Within r2SCAN, Ca2SbBr (I41/amd) is found to have an atomic volume of 32 Å³ per atom.
Within VASP (PBEsol, Makov-Payne), three-coordinate oxygen vacancy neighboring strontium in HfO2 at a relative chemical potential Δμ(O) of −3.9 eV (remark: Fermi level 2 eV below the conduction edge) is found to have a formation energy (E_form) of 2.56 eV.
Within PBE, the (001) face of NaLiHf2Ge2 (sodium lithium hafnium germanide) (P-4m2, no. 115) is found to have a vacuum work function of 2.6 eV.
ZrPd (P4/nmm) was studied in r2SCAN, where its net magnetization equals 0.0 Bohr magnetons per atom.
Within DD-RSH-CAM with spin-orbit coupling, TlBiCl6 (C2/m) is found to have a calculated band-gap energy of 3.3 eV.
Within our DFT code (r2SCAN), As-doped Si(001) in H ambient (Δμ_H = −0.3 eV) is found to have a surface energy γ of 0.628 J/m^2, a clearing threshold in Δμ of -1.06 eV, an average surface stress f of 0.588 N/m, a distance in chemical potential to a phase boundary of 0.13 eV and a segregation energy E_seg of -1.03 eV.
LaOSe (Cmce) was studied in r2SCAN, where its theoretical density equals 6.16 g cm⁻³, its energy above the lowest-energy combination of other phases equals 29 meV/atom and its crystal binding energy relative to isolated atoms equals 5.94 eV/atom.
Within r2SCAN, intermetallic Ni3Ga4 (Ia-3d, no. 230) is found to have a theoretical density of 8.29 g cm⁻³, an energy above the lowest-energy combination of other phases of 13 meV/atom, a crystal binding energy relative to isolated atoms of 4.02 eV/atom and a total density of states (TDOS) at E_F of 0.39 per eV per atom.
TlBi(AsO4)2 (I-4, no. 82) was studied in G0W0@r2SCAN, where its calculated E_g^G₀W₀ equals 2.97 eV.
Within PBE, an intermetallic Ti2Rh(112) slab (I4/mmm, no. 139) is found to have a surface formation energy of 2.2 J/m^2.
Ru2B (ruthenium boride) (P6_3/mmc, no. 194) was studied in r2SCAN, where its formation energy per atom equals -0.2 eV/atom.
Na2MoO4 (sodium molybdenum oxide) (Cmcm, no. 63) was studied in PBEsol, where its atomic volume equals 15 Å³ per atom. When Na2MoO4 (Fd-3m) is measured, the volume is 13.50 Å³/atom (298 K, diffraction).